Computed values

r²SCAN+rVV10 predicts that Ni6FeMn (Cmmm) (+3% biaxial strain in the (001) plane) has a magnetic moment of 1.36 μB/atom.

DFT-PBEsol predicts that Fe2RuNi (R-3m) has a magnetic moment of 1.19 μB/atom.

DFT (LDA) predicts that VLiNBr (P-6m2) (at 6 GPa) has a magnetic moment of 0.08 μB/atom.

RPBE predicts that Co3PtSiS2 (R-3m) (at 20 GPa) has a magnetic moment of 0.19 μB/atom.

PW91 predicts that PdCo3 (P-6m2) has a magnetic moment of 1.38 μB/atom.

SCAN gives titanium(III) oxyfluoride (TiOF) (R-3m) a magnetic moment of 0.33 μB/atom.

DFT (LDA) gives Ni5Pt2Fe3 (C2/m) (+4.5% biaxial strain in the (001) plane) a magnetic moment of 1.22 μB/atom.

SCAN predicts that VNbTi2S8 (Pmmm) (+3% shear strain between [010] and [100]) has a magnetic moment of 0.13 μB/atom.

PBE+U gives spinel Ni2MnO4 a magnetic moment of 1.00 μB/atom.

DFT-r2SCAN predicts that Fe2AlB2 (Cmmm) has a magnetic moment of 0.60 μB/atom. As measured, Fe2AlB2 (Cmmm) has a saturation moment per atom of 0.5 μB (orthorhombic AlFe2B2 type, powder, SQUID magnetometry).

DFT (LDA) gives CrVLi2O4 (C2/m) (+3% uniaxial strain along [001]) a magnetic moment of 0.00 μB/atom.

DFT-PBE gives CuPt2Fe (Pmmm) a magnetic moment of 0.00 μB/atom.